Computed values

| Crystal | Space group | Case | Theory | Remark | Result | lab value |
|---|---|---|---|---|---|---|
| perovskite potassium tantalum oxide | - | +2% isotropic strain within the (110) plane | LMBJ | - | calculated smallest direct gap 4.216 eV | unstrained KTaO3 (Pm-3m): smallest direct gap 4.15 eV (295 K, spectroscopic ellipsometry) |
| Hf2Rh2Zn | Immm | - | DFT-r2SCAN | - | atomic volume 17.2 Å³ per atom | - |
| ScGe2 (scandium digermanide) | Cmcm | - | DFT-PBEsol | - | atomic volume 17.8 Å³ per atom | - |
| Sr2GeS4 | P2_1/m | - | B3LYP | - | calculated smallest direct gap 3.895 eV | - |
| Sc4S2TeSeCl4 | Cm | - | PET-OMat-S+D3(BJ) (machine-learned potential) | - | lowest zone-center optical phonon frequency (negative if imaginary) 25.90 cm-1 | - |
| MnFe3Co2Ni2 | Amm2 | - | MACE-MPA-0 (machine-learned potential) | - | atomic volume 11.6 Å³ per atom | - |
| CaLaZn | I4mm | - | vdW-DF-C09 | - | density of states within about 0.2 eV of the Fermi energy 0.777 states/eV per atom; average v_F 3.133 10⁵ m/s | - |
| ZrNbPd2Si4 | Pm | - | WC | - | density of states within about 0.2 eV of the Fermi energy 0.380 states/eV per atom | - |
| MgHfPtZn | P42/mmc | +3.6% biaxial strain in the (001) plane | DFT-HSE06 | doubtful | strain energy per atom 29.71 meV/atom | - |
| C12H10Br2CdN2O4 | P-1 | - | DFT (LDA) | - | calculated smallest direct gap 1.953 eV | - |
| KTaN2 | Fd-3m | - | DFT-PBEsol | - | 50th-percentile optical transition energy 4.181 eV | - |
| LiAlSiS4 | I-4 | - | PET-OMAD-S (machine-learned potential) | - | heat of formation -1.02 eV per atom | - |